## diantimony trisulfide (Sb2S3) (space group R-3m, #166), -1.2% (0001) biaxial strain
PBE+D3(BJ) results
lowest ω_opt(Γ) (< 0 if imaginary): 57.48 1/cm

## Ag3Cu3Sn2 (space group Pmm2, #25)
DFT-PBE results
formation energy per atom: 0.1 eV per atom

## CsRbCu2Hf2N4 (space group I-42m), +1.5% biaxial strain in the (001) plane, other dimensions held
optB88-vdW results
calculated band-gap energy: 0.2 eV

## ScSbSTe2, sheet
DFT-PBE results
lowest ω_opt(Γ) (< 0 if imaginary): 52.20 1/cm

## delta-tantalum(III) nitride (space group Fm-3m, #225)
DFT (LDA) results
average volume per atom: 10 Å^3/atom
expt.: TaN (P6/mmm): volume = 11.28 Å³/atom (diffraction)

## MnFePt2 (space group Pmmm), -1.6% uniaxial strain along [010]
DFT-PBE results
density of electronic states g(E) within roughly 0.4 eV on either side of the Fermi level: 0.635 states/eV per atom
largest atomic spin magnetic moment: 3.575 Bohr magnetons
energy difference ΔE with respect to the unstrained lattice: 2.121 meV atom⁻¹
tension-positive uniaxial stress: -2.685 GPa

## Cu6InAuS4 (space group R-3, #148)
DFT-PBEsol results
cell parameter a: 5.713 Å
crystallographic density Dx: 7.067 g cm⁻³
average nearest-neighbor distance: 2.410 Å

## Mn2SbPSe6 (space group R3, #146)
optB88-vdW results
magnetic moment: 0.8 Bohr magnetons per atom

## Co5Ag2Cu (space group P3m1, #156)
DFT-PBEsol results
magnetic moment: 1.0 Bohr magnetons per atom

## cristobalite-type aluminium orthophosphate (space group I-4, #82)
DFT-PBEsol results
remark: doubtful: it includes the strain energy of another functional's geometry
formation energy per atom: -2.7 eV per atom
expt.: AlPO4 (phase not stated): formation enthalpy = -1733.8 kJ/mol, or -2.9949 eV/atom (single crystal, 298 K)

## molybdenum mononitride (MoN) (space group I4/mmm, #139)
DFT (LDA) results
remark: doubtful: it includes the strain energy of another functional's geometry
E − E(NiAs-type): 346.8 meV atom⁻¹

## MnCoPd3Ni3 (space group P-4m2, #115), +3% (100) biaxial strain, out-of-plane dimension fixed
DFT-PBEsol results
remark: doubtful
energy difference ΔE with respect to the unstrained lattice: 26.55 meV atom⁻¹

## Cu2Ga2SSe3, sheet
PBE+D3(BJ) results
remark: doubtful
E_vac − E_CBM: 5.2 eV

## HfSnO4 (space group Cmmm), +2.4% biaxial strain in the (001) plane
GW (G₀W₀@PBE) results
calculated band-gap energy: 3.8 eV

## Ti3NbSi2Ge2 (space group Pmmm, #47), pressurized to 16 GPa
DFT-PBE results
density of electronic states g(E) within roughly 0.2 eV on either side of the Fermi level: 0.577 states/eV per atom

## InGa2B3As2P4 (space group P1, #1)
PET-MAD-S 1.6 (machine-learned potential) results
formation energy per atom: -0.1 eV per atom